Benchmark for anti-K2NiF4-type K4OBr2

Lattice constant c. Experiment gives 16.527 Å (anti-K2NiF4 type). Calculations give 16.52 Å with DFT (r2SCAN), 16.39 Å with DFT (PBEsol) and 16.63 Å with hybrid DFT (HSE06).

Volume. In the lab it is 31.25 Å³/atom (diffraction). Calculations give 32.69 Å³/atom with DFT (PBE), 32.99 Å³/atom with SevenNet-0 (machine-learned potential), 28.54 Å³/atom with DFT-LDA, 31.09 Å³/atom with vdW-DF-cx, 31.89 Å³/atom with optPBE-vdW, 30.66 Å³/atom with DFT (PBEsol), 30.91 Å³/atom with WC, 32.24 Å³/atom with MACE-MPA-0 (machine-learned potential), 31.21 Å³/atom with DFT (r2SCAN), 30.83 Å³/atom with r2SCAN+D4, 30.35 Å³/atom with r2SCAN+rVV10, 31.88 Å³/atom with hybrid DFT (HSE06), 30.84 Å³/atom with rev-vdW-DF2 and 30.58 Å³/atom with optB86b-vdW.

Lattice constant a. Experiment gives 5.145 Å (diffraction). Calculations give 5.146 Å with DFT (r2SCAN), 5.129 Å with DFT (PBEsol) and 5.18 Å with hybrid DFT (HSE06).